{"compound": "hexagonal TiW2", "space_group": "P6_3/mmc, #194", "method": "EAM (force field)", "volume [Å³/atom]": 18.2}
{"compound": "CeNiGe", "space_group": "P63/mmc", "method": "DFT (PBEsol)", "formation energy [eV/atom]": -0.72}
{"compound": "rhombohedral Y4PdCu2Zn", "space_group": "R-3m, #166", "method": "r2SCAN meta-GGA", "volume [Å³/atom]": 21.4}
{"compound": "BaHfN2O8", "space_group": "P-3m1", "method": "r2SCAN meta-GGA", "volume [Å³/atom]": 13.3}
{"compound": "monoclinic YSi2", "space_group": "C2/m, #12", "method": "DFT (PBEsol)", "formation energy [eV/atom]": -0.65}
{"compound": "monoclinic BaCa5O6", "space_group": "C2/m, #12", "method": "HSE06 hybrid DFT", "volume [Å³/atom]": 15.1}
{"compound": "PtNi7", "space_group": "P-6m2", "method": "EAM (force field)", "remark": "without LO-TO splitting", "highest zone-center phonon frequency [cm-1]": 305}
{"compound": "ScPt2Ga7", "space_group": "I4/mmm", "system": "-1.2% biaxial strain in the (110) plane", "method": "SevenNet-0 (machine-learned potential)", "volume [Å³/atom]": 17.8}
{"compound": "chalcopyrite CuGaTe2", "space_group": "I-42d", "system": "+1% uniaxial strain along [110]", "method": "evGW@r2SCAN", "calculated smallest direct gap [eV]": 1.123, "experimental value": "unstrained CuGaTe2 (chalcopyrite, I-42d): band gap = 1.23 eV"}
{"compound": "TiPt3S3Se5", "space_group": "P3m1", "method": "optB86b-vdW", "density of states within about 0.4 eV of the Fermi level [states/eV per atom]": 0.322}
{"compound": "tetragonal CHN", "system": "1 GPa", "method": "HSE06+D3", "volume [Å³/atom]": 12.4}
{"compound": "tetragonal ordered Mg0.5Cd0.5S", "space_group": "P4/mmm, #123", "system": "3 GPa", "method": "BLYP", "volume [Å³/atom]": 19.7}
{"compound": "tetragonal La2Bi2In2O", "space_group": "I4/mmm, #139", "method": "HISS", "remark": "without LO-TO splitting", "highest zone-center phonon frequency [cm-1]": 397}
{"compound": "monoclinic WGaP", "space_group": "C2, #5", "system": "(001) in-plane biaxial strain of +3%", "method": "r2SCAN meta-GGA", "lattice constant a [Å]": 4.700, "lattice constant b [Å]": 9.134, "lattice constant c [Å]": 6.314, "density [g/cm³]": 10.47, "mean distance to the nearest neighbour [Å]": 2.478, "shortest distance from P to its first shell of neighbours [Å]": 2.421}
{"compound": "orthorhombic Mn3Cu", "space_group": "Pmmn, #59", "method": "DFT (PBEsol)", "remark": "doubtful", "net magnetic moment [μB/atom]": 0.22}
{"compound": "Ti2Ru2CoCuAl2", "space_group": "P-4m2", "method": "DFT-LDA", "bulk modulus [GPa]": 214}
{"compound": "karelianite (V2O3)", "system": "(11-20) in-plane biaxial strain of -0.5%", "method": "DFT-LDA", "density of states within about 0.2 eV of the Fermi level [states/eV per atom]": 0.683, "spin polarisation near the Fermi level [%]": 57.26, "largest spin moment on one atom [μB]": 0.933, "experimental value": "unstrained V2O3 (R-3c): ordered moment = 1.2 μB (for V)"}
{"compound": "tetragonal ZnSeO4", "space_group": "I4_1/a, #88", "method": "vdW-DF2", "remark": "doubtful: it includes the strain energy of another functional's geometry", "formation energy [eV/atom]": -0.71, "experimental value": "ZnSeO4 (phase not stated): formation enthalpy = -664.73 kJ/mol (298.15 K, solution calorimetry)"}
{"compound": "orthorhombic ZrCoSi3", "space_group": "Cmmm, #65", "method": "r2SCAN meta-GGA", "formation energy [eV/atom]": -0.63}
{"compound": "cubic YCoZn4", "space_group": "F-43m, #216", "system": "2.5 GPa", "method": "PBE0", "calculated smallest direct gap [eV]": 1.210}
{"compound": "Fe2AlB2 MAB phase", "method": "PBEsol+SOC", "net magnetic moment [μB/atom]": 0.47, "experimental value": "net moment = 0.48 μB/atom (at 2 K, by magnetometry, on a single crystal)"}
{"compound": "monoclinic Sn4Ge2S3Te3", "space_group": "P2/m, #10", "method": "PET-MAD-S 1.6 (machine-learned potential)", "lowest optical phonon at the zone centre (negative if imaginary) [cm⁻¹]": -125.9}
{"compound": "orthorhombic NbIr", "space_group": "Pnma, #62", "method": "OFR2", "density of states within about 0.4 eV of the Fermi level [states/eV per atom]": 0.737}
{"compound": "orthorhombic YInGaN3", "space_group": "Imm2, #44", "method": "DFT-LDA", "calculated band gap [eV]": 0.66}